Within r2SCAN meta-GGA, the (010) surface of ZrTiC2 (Pmmn) (4.5 Å film) (remark: doubtful: it includes the strain energy of another functional's geometry) is found to have a specific surface energy of 1.68 J m-2.

Within DFT (PBEsol), a neutral bismuth-on-tellurium antisite in a sheet of Bi₂Te₂Se (under -1% of biaxial strain in its plane, 35-atom cell, from the pure elements) is found to have a formation enthalpy of 1.31 eV.

A neutral vacant carbon site (6-fold site) in rhombohedral aluminum carbide (under -1.5% of biaxial strain in the (0001) plane, 28-atom cell) was studied in BLYP (remark: doubtful), where its total magnetic moment per cell equals 0.062 μB.

Within rVV10, a sheet of alpha-GeSe (Pnma) (1 layer) is found to have an ionisation energy of 4.78 eV. When GeSe (orthorhombic (GeS-type, Pnma)) is measured, the ionisation energy is 5.47 eV (photoemission).

Within r2SCAN meta-GGA, Mn substituting for Cd in rock-salt CdS (Fm-3m) (1 in 16) is found to have a unit-cell parameter a of 5.448 Å, a ⟨dNN⟩ (dopant site, 6-fold coordination) of 2.658 Å and a relative variation of the volume per atom of -0.814 %.

LiLaIn₆ (P4/mmm) was studied in DFT (PBE), where its average DOS within approximately ±0.4 eV of the Fermi level equals 0.442 states/eV per atom.

A neutral Ti vacancy in TiMoSi4 (P2/c) (24-atom cell) was studied in r2SCAN meta-GGA, where its mean radial displacement of the defect's first coordination shell (positive outward) equals -0.055 Å and its largest displacement of a host atom equals 0.190 Å.

IrTe₂ (iridium ditelluride) (Pa3̄) was studied in vdW-DF-cx, where its average DOS within approximately ±0.4 eV of the Fermi level equals 0.667 states/eV per atom.

The (10-10) surface of InGaS3 (R32) (3.7 Å film) was studied in DFT (PBEsol), where its average nearest-neighbour interatomic distance equals 2.359 Å, its film thickness (nucleus to nucleus) equals 2.802 Å and its minimum nearest-neighbour distance equals 2.273 Å.

A neutral La vacancy in KLaTi2O6 (P4/mmm) (40-atom cell) was studied in DFT-LDA (remark: doubtful: the moment doesn't fit the electron count, so bands are partly filled on this k-mesh), where its total magnetic moment per cell equals 1.368 μB and its maximum spin magnetic moment on a single atom equals 0.081 μB.

A (010)-oriented surface of GaAl₂Sb₃ (Imm2) (19.6 Å film) was studied in DFT (PBEsol), where its specific surface energy equals 0.66 J m-2.

Within r2SCAN meta-GGA, a (111)-oriented surface of VPt₃ (Pm3̄m) (9.0 Å film) is found to have a magnetic moment of 0.28 μB per atom.